{"formula": "CsNaH2", "sg": "P4/nmm", "xc": "r2SCAN+rVV10", "enthalpy of formation [eV per atom]": -0.30}
{"formula": "zinc diphosphide (ZnP2)", "sg": "Pna2_1", "case": "carriers: holes, per-atom: 0.1", "xc": "r2SCAN", "r2SCAN Tc for p-type doping of 0.1 holes per atom [K]": 18.4, "superconducting Tc from an anisotropic r2SCAN calculation at a hole concentration of 0.1 per atom [K]": 18.5, "r2SCAN electron-phonon coupling constant λ at a doping of 0.1 holes per atom": 1.12, "ω_log (r2SCAN, 0.1 holes/atom) [meV]": 18.6}
{"formula": "gallium(II) sulfide (GaS)", "sg": "C2/m", "xc": "r2SCAN+D4", "cell volume per atom [A^3/atom]": 21.6, "lab value": "GaS (P63/mmc): volume 21.57 Å³/atom (diffraction)"}
{"formula": "rock-salt MgS", "sg": "Fm-3m", "xc": "r2SCAN", "ρ_calc [g/cm³]": 2.66, "energy above the lowest-energy combination of other phases [meV atom⁻¹]": -842, "cohesive energy per atom [eV per atom]": 4.01, "lab value": "density 2.68 g/cm³ (pycnometry), cohesive energy 4.04 eV per atom (with the zero-point energy taken out)"}
{"formula": "Y4CI5", "sg": "C2/m", "case": "wavelength: 633, thickness: 10", "xc": "r2SCAN+rVV10, from the optical spectrum", "free-carrier plasma energy [eV]": 1.66}
{"formula": "Nb2Ti", "sg": "I4/mmm", "xc": "r2SCAN", "magnetic moment [μ_B/atom]": 0.00}
{"formula": "niobium dioxyfluoride (NbO2F)", "sg": "Cc", "xc": "r2SCAN+rVV10", "ρ_calc [g/cm³]": 4.36, "cohesive energy per atom [eV per atom]": 6.42, "lab value": "NbO2F (cubic, Pm-3m): density 4 g/cm³ (298 K)"}
{"formula": "CaSrSi", "sg": "P4/nmm", "xc": "G0W0 with spin-orbit coupling", "theoretical energy gap [eV]": 1.09}
{"formula": "Li3La7B8O24", "sg": "P1", "xc": "HSE06", "theoretical direct gap Eg^dir [eV]": 6.54}
{"formula": "lithium calcium borate (LiCaBO3)", "sg": "P6_3/m", "xc": "r2SCAN", "static k value": 7.3}
{"formula": "WCdBa2O6", "sg": "I4/m", "xc": "HSE06", "theoretical direct gap Eg^dir [eV]": 4.84, "theoretical band gap with SOC [eV]": 4.59, "ρ_calc [g/cm³]": 7.61, "energy above the lowest-energy combination of other phases [meV atom⁻¹]": -29}
{"formula": "Ti2O3(C2O4)", "sg": "C2/m", "xc": "r2SCAN+rVV10", "ρ_calc [g/cm³]": 3.03, "energy above the lowest-energy combination of other phases [meV atom⁻¹]": 76, "cohesive energy per atom [eV per atom]": 6.44}
{"formula": "WTa6Ti", "sg": "R3m", "xc": "r2SCAN+rVV10", "energy above the lowest-energy combination of other phases [meV atom⁻¹]": 30, "cohesive energy per atom [eV per atom]": 7.92, "density of states at the Fermi energy [per eV per atom]": 1.19}
{"formula": "MnLiP", "sg": "R-3m", "xc": "r2SCAN", "theoretical energy gap [eV]": 1.10}
{"formula": "InPdMg2", "sg": "P4/mmm", "xc": "r2SCAN+rVV10", "magnetic moment [μ_B/atom]": 0.00}
{"formula": "rubidium germanium chloride (RbGeCl3)", "sg": "R3c", "xc": "r2SCAN+rVV10", "ρ_calc [g/cm³]": 2.97, "energy above the lowest-energy combination of other phases [meV atom⁻¹]": 25, "cohesive energy per atom [eV per atom]": 3.31}
{"formula": "BeZrO3", "sg": "R-3c", "xc": "r2SCAN", "ρ_calc [g/cm³]": 4.62, "energy above the lowest-energy combination of other phases [meV atom⁻¹]": 145, "cohesive energy per atom [eV per atom]": 6.89}
{"formula": "CaPtSb", "sg": "Pnma", "xc": "r2SCAN", "solar absorptance of a flat surface [%]": 53, "localised surface plasmon Q factor (−ε1/ε2) for 633 nm light": 0.00, "reflectivity at 633 nm [%]": 35, "visible light transmittance of a film 10 nm thick [%]": 38}
{"formula": "AlCoSm2O6", "sg": "P2_1/c", "xc": "Boltzmann equation in r2SCAN+U", "isotropically averaged lattice contribution to the thermal conductivity at 300 K (DFT+U, r2SCAN functional) [W/(m·K)]": 7.75, "relative contribution of phonon coherences to the lattice thermal conductivity at 300 K (BTE, r2SCAN+U) [%]": 6, "lowest directional κL at 300 K (r2SCAN+U, phonon BTE) [W/(m·K)]": 7.18, "ratio of maximum to minimum directional lattice thermal conductivity at 300 K from the Boltzmann transport equation with r2SCAN+U": 1.14, "mean phonon Γ/ω (r2SCAN+U, 300 K) [%]": 1.8}
{"formula": "Zn10Cs2P3I13", "sg": "Cm", "xc": "HSE06", "theoretical direct gap Eg^dir [eV]": 3.22}
{"formula": "Tl4OBr2", "sg": "P2_1/m", "xc": "r2SCAN, averaged at 300 K", "⟨mh*⟩ [m_0]": 0.62}
{"formula": "Sn2BrF3", "sg": "P-3m1", "xc": "r2SCAN+rVV10", "cell volume per atom [A^3/atom]": 21.2}
{"formula": "aluminum antimonate (AlSbO4)", "sg": "P-42_1m", "xc": "r2SCAN", "minimum vertical gap Eg,dir of the model's initial r²SCAN bands [eV]": 2.62}
{"formula": "GaCoAc2O6", "sg": "Fm-3m", "case": "temperature: 300", "xc": "Boltzmann equation in r2SCAN+U", "orientationally averaged κ_lat at 300 K from r2SCAN [W/(m·K)]": 4.37}
{"formula": "beryllium carbonate (BeCO3)", "sg": "Ama2", "xc": "r2SCAN", "enthalpy of formation [eV per atom]": -2.05, "lab value": "BeCO3 (phase not stated): formation enthalpy -234.6 kcal/mol (298 K)"}
{"formula": "Re2AgKO8", "sg": "I-4", "xc": "r2SCAN+rVV10", "enthalpy of formation [eV per atom]": -1.73}
{"formula": "MgPdS2Cl2", "sg": "P-3m1", "case": "temperature: 300", "xc": "Boltzmann equation in PET-MAD, on a structure that the potential relaxed and DFT didn't", "directionally averaged lattice contribution to the thermal conductivity at 300 K (MLFF + BTE) [W/(m·K)]": 26.47, "MLIP-BTE lattice thermal conductivity κL in the best-conducting direction at 300 K [W/(m·K)]": 39.65, "lowest directional lattice thermal conductivity at 300 K from the Boltzmann transport equation with a machine-learning interatomic potential [W/(m·K)]": 0.13, "lattice thermal conductivity anisotropy ratio κ_max/κ_min at 300 K (BTE, machine-learned potential)": 298.48, "isotropic average of κl at 300 K in the absence of isotopic disorder (MLFF-based Boltzmann transport calculation) [W/(m·K)]": 28.23, "average phonon broadening relative to mode frequency at 300 K from the BTE with a machine-learning force field [%]": 1.3}
{"formula": "TlHClF", "sg": "Ima2", "xc": "r2SCAN", "cell volume per atom [A^3/atom]": 20.9}
{"formula": "PdRb3P", "sg": "Cmcm", "xc": "r2SCAN+rVV10", "largest local moment [Bohr magnetons]": 0.02, "magnetization [T]": 0.03, "Fermi-level spin polarization magnitude [%]": 4}
{"formula": "In5K3Se8", "sg": "P422", "xc": "r2SCAN+rVV10", "enthalpy of formation [eV per atom]": -0.97}
{"formula": "BiCaNa", "sg": "Pnma", "xc": "HSE06+D3", "theoretical direct gap Eg^dir [eV]": 1.09, "ρ_calc [g/cm³]": 5.32, "energy above the lowest-energy combination of other phases [meV atom⁻¹]": -42}
{"formula": "MoCaSrBaO6", "sg": "F-43m", "xc": "HSE06", "enthalpy of formation [eV per atom]": -2.68}